| Formula | Symmetry | Case | Theory | Remark | Result | lab value |
|---|---|---|---|---|---|---|
| Li2SbNbO6 | R-3, #148 | - | DFT-r2SCAN | - | mean electron effective mass 0.73 electron masses | - |
| Ge8S3Se5 | C2/m, #12 | - | TPSS | doubtful: it includes the strain energy of another functional's geometry | formation energy -0.25 eV per atom | - |
| Ag3Sn4 | I4/mmm, #139 | - | DFT (LDA) | - | density of states within about 0.2 eV of the Fermi level 0.395 states/eV per atom | - |
| SnPbGe2 | Pmm2, #25 | - | DFT-r2SCAN | - | density of states within about 0.2 eV of the Fermi level 0.444 states/eV per atom; mean Fermi velocity 9.627 10⁵ m/s | - |
| Mg2CdIn2SiO8 | Cm, #8 | - | PBE0@PBE | - | theoretical smallest direct gap 3.742 eV | - |
| Hf5NbN6 | C2/m | +1.5% biaxial strain in the (001) plane, other dimensions held | DFT-PBE | - | density of states within about 0.4 eV of the Fermi level 0.310 states/eV per atom; energy relative to the unstrained cell 9.697 meV/atom; mean in-plane stress, positive in tension 8.850 GPa | - |
| ScZnAlO4 | R3m, #160 | -3% equibiaxial strain in (0001), other strain components zero | vdW-DF-cx | - | mean electron effective mass 0.44 electron masses | - |
| Ta2GaAl | Pmmm, #47 | -0.75% biaxial strain parallel to (001) | DFT-PBE | - | density of states within about 0.2 eV of the Fermi level 0.389 states/eV per atom; mean Fermi velocity 5.810 10⁵ m/s | - |
| germanium selenide | - | 2D slab, both in-plane lattice constants changed by +3% | DFT-HSE06 | - | theoretical band gap 1.55 eV | - |
| HfZrTaNbS8 | P2/m | - | DFT (LDA) | - | theoretical band gap 0.00 eV | - |
| KLaHf2O6 | Amm2, #38 | - | DFT (LDA) | - | theoretical smallest direct gap 3.638 eV | - |
| TaSi5Ge6 | P-4m2, #115 | pressurized to 4 GPa | DFT-PBEsol | - | lattice constant a 3.842 Å; lattice constant c 16.95 Å; density 5.025 g/cm³; mean distance to the nearest neighbour 2.373 Å; shortest distance from Ge to its first shell of neighbours 2.358 Å; longest distance from Ge to its first shell of neighbours 2.509 Å | - |
| 4H-Ge | P63/mmc | - | PET-MAD-S 1.6 (machine-learned potential) | - | volume 23.0 Å³ per atom | Ge (Fd-3m): volume 22.63 Å³/atom (diffraction) |
| SmNi2Ge | Pnma, #62 | - | DFT-PBE | - | formation energy -0.59 eV per atom | - |
| ScB2N3 | Cm | +1.5% biaxial strain in the (001) plane, other dimensions held | DFT-PBE | - | energy relative to the unstrained cell 5.025 meV/atom; mean in-plane stress, positive in tension 6.289 GPa | - |
| KRbCd2O3 | R-3m, #166 | pressurized to 3 GPa | DFT-PBE | - | lattice constant a 6.573 Å; lattice constant c 13.47 Å; density 3.929 g/cm³; mean distance to the nearest neighbour 2.375 Å; shortest distance from K to its first shell of neighbours 3.287 Å; longest distance from K to its first shell of neighbours 3.287 Å | - |
| Co4Cu3Al7 | P3m1 | - | DFT-PBE | - | lattice constant a 2.749 Å; lattice constant c 28.25 Å; density 5.526 g/cm³; mean distance to the nearest neighbour 2.472 Å; shortest distance from Al to its first shell of neighbours 2.431 Å; longest distance from Al to its first shell of neighbours 2.851 Å | - |
| TaNbSe8 | P422 | - | MACE-MPA-0 (machine-learned potential) | - | volume 23.1 Å³ per atom | - |
| Cd2TeS | P4/mmm, #123 | - | TPSS | - | density of states within about 0.2 eV of the Fermi level 0.178 states/eV per atom; mean Fermi velocity 5.092 10⁵ m/s | - |
| molybdenum sulfide selenide | P-3m1, #164 | -1.6% biaxial strain parallel to (0001) | rev-vdW-DF2 | - | energy relative to the unstrained cell 7.996 meV/atom; mean in-plane stress, positive in tension -4.122 GPa | - |
| PbRu2SnO6 | P4/mmm, #123 | - | DFT-PBEsol | - | lattice constant a 3.923 Å; lattice constant c 7.841 Å; density 8.589 g/cm³; mean distance to the nearest neighbour 2.118 Å | - |
| Al4P3As | Cm, #8 | +1.2% biaxial strain parallel to (001) | DFT-PBE | - | energy relative to the unstrained cell 2.645 meV/atom; mean in-plane stress, positive in tension 1.666 GPa | - |
| β-K2Hg3Ge2S8 | - | sheared by +3.38% between the [001] and [010] axes | DFT-PBE | - | mean distance to the nearest neighbour 2.412 Å; shortest distance from Ge to its first shell of neighbours 2.187 Å; longest distance from Ge to its first shell of neighbours 2.285 Å | - |
| W3MoSe8 | Imm2, #44 | +1% biaxial strain parallel to (001) | CHGNet 0.3.0+D3(BJ) (machine-learned potential) | - | energy relative to the unstrained cell 1.276 meV/atom; mean in-plane stress, positive in tension 1.003 GPa | - |
| TiCo6Si2Ge4 | P-6m2 | - | optB88-vdW | - | volume 12.7 Å³ per atom | - |
| WAl4 | Cm, #8 | under uniaxial strain of +1% in the [001] direction | DFT-PBE | doubtful | density of states within about 0.4 eV of the Fermi level 0.279 states/eV per atom | - |
| Au2Ag3In3 | Pmm2, #25 | under uniaxial strain of -4.5% in the [100] direction | vdW-DF-cx | - | density of states within about 0.2 eV of the Fermi level 0.301 states/eV per atom | - |
| Al2NP | R3m, #160 | -0.75% biaxial strain parallel to (0001) | PET-MAD-S 1.6 (machine-learned potential) | - | energy relative to the unstrained cell 1.220 meV/atom; mean in-plane stress, positive in tension -1.771 GPa | - |
| half-Heusler ScPdSb | F-43m, #216 | - | DFT-PBEsol | - | density 7.278 g/cm³; mean distance to the nearest neighbour 2.725 Å; lattice constant a 6.293 Å; mean distance from the Pd site to its 8 nearest neighbours 2.725 Å | - |
| GaAl5As6 | Cm, #8 | - | DFT-r2SCAN | doubtful | mean electron effective mass 0.33 electron masses | - |
| B2Al2P3As | Amm2, #38 | - | DFT-PBE | - | hole mass (harmonic mean over directions) 0.291 m_e | - |
| WSSe | R3m | - | GFN1-xTB (tight binding) | - | volume 17.5 Å³ per atom | - |